First-principles data

SnIn2Ni4Sb (Pm)
functional: DFT (r2SCAN)
formation energy per atom: -0.12 eV per atom

MnFe8Pd2Ni (Pmm2), +1.2% uniaxial strain along [001]
functional: DFT (r2SCAN)
magnetic moment per atom: 2.26 μB per atom

Ga2Co2Yb (I4/mmm), biaxial ε_∥ = -1%, (001) plane
functional: DFT (r2SCAN)
density ρ: 9.082 g/cm^3
avg. NN distance r_NN: 2.472 angstrom
shortest center-to-vertex distance in the Co coordination polyhedron: 2.316 angstrom
longest Co bond length in the first coordination shell: 2.316 angstrom

C8H4N2S2 (P21/c), at a pressure of 6 GPa
functional: HSE06+D3
V/N: 9.4 Å³/atom
measured: C8H4N2S2 (P21/c) at ambient pressure: volume 11.69 Å³/atom (153 K, diffraction)

Fr3CsBrCl3 (Amm2)
functional: PET-MAD-S 1.6 (machine-learned potential)
V/N: 46.1 Å³/atom

MnGe4S5 (I4), magnetic moments reversed on every other (001) plane
functional: hybrid DFT (HSE06)
calculated energy band gap: 1.00 eV

SnInPd2 (P4/mmm)
functional: hybrid DFT (HSE06)
density of states N(E) averaged over approximately E_F ± 0.2 eV: 0.309 states/eV per atom

Hg2Zn3Se4Te (R3m), at 6 GPa
functional: DFT (r2SCAN)
V/N: 24.3 Å³/atom

B1 lithium chloride
functional: HSE06@PBE
calculated min. direct gap: 7.880 eV
measured: band gap 9.5 eV (approximate, exciton absorption not clearly separated, optical absorption)

InCr4Te8 (F-43m), up-up-down-down antiferromagnetic order
functional: MS-PBEl
density of states N(E) averaged over approximately E_F ± 0.4 eV: 0.335 states/eV per atom
highest spin moment of any atom: 3.047 Bohr magnetons
E − E(FM start): 71.80 meV per Cr atom

Fe2Eu3O5 (C2/m)
functional: PBE+U
highest spin moment of any atom: 6.710 Bohr magnetons

Hf2CaBaO6 (P4/mmm)
functional: DFT (PBEsol)
electron effective mass: 0.47 m0

Ga4ZnMn5 (P4/mmm)
functional: DFT (PBEsol)
formation energy per atom: -0.11 eV per atom

Na3BrI2 (Cc)
functional: DFT (PBEsol)
V/N: 40.4 Å³/atom

BiVCl6 (R-3), +2% uniaxial strain along [0001], other dimensions held
functional: DFT (r2SCAN)
avg. NN distance r_NN: 2.439 angstrom
shortest center-to-vertex distance in the Bi coordination polyhedron: 2.746 angstrom
longest Bi bond length in the first coordination shell: 2.746 angstrom

Mo4Ti3 (I4/mmm), biaxial ε_∥ = -0.8%, (001) plane
functional: DFT (r2SCAN)
a-axis lattice constant: 3.116 angstrom
cell length c: 22.82 angstrom
density ρ: 7.905 g/cm^3
avg. NN distance r_NN: 2.694 angstrom
shortest center-to-vertex distance in the Ti coordination polyhedron: 2.722 angstrom
longest Ti bond length in the first coordination shell: 3.480 angstrom

LaPt2As (I-42d)
functional: hybrid DFT (HSE06)
remark: doubtful: the gap is so narrow that the bands may be crossed or inverted
calculated min. direct gap: 0.431 eV

Al3Ga3In2As8 (P3m1), P3m1 configuration, 0% heteroatomic pairs
functional: DFT (PBEsol)
formation energy per atom: -0.30 eV per atom

TaMoTiO6 (P-31c)
functional: DFT (r2SCAN)
formation energy per atom: -2.79 eV per atom

GaCo3Mg2 (R-3m)
functional: DFT-LDA
formation energy per atom: -0.13 eV per atom

VAu3 (Pm-3m), spins parallel
functional: hybrid DFT (HSE06)
calculated energy band gap: 0.00 eV

murdochite-type MnMg6O8, uniaxial [001] strain of +0.5%
functional: BEEF-vdW
magnetic moment per atom: 0.20 μB per atom

Ti2FeIr2PdZnGa (I212121), +2.4% uniaxial strain along [100]
functional: DFT (r2SCAN)
magnetic moment per atom: 0.06 μB per atom

C20H10F8O4 (P-1)
functional: rVV10
a-axis lattice constant: 4.622 angstrom
unit-cell parameter b: 5.512 angstrom
cell length c: 17.84 angstrom
density ρ: 1.768 g/cm^3
avg. NN distance r_NN: 1.235 angstrom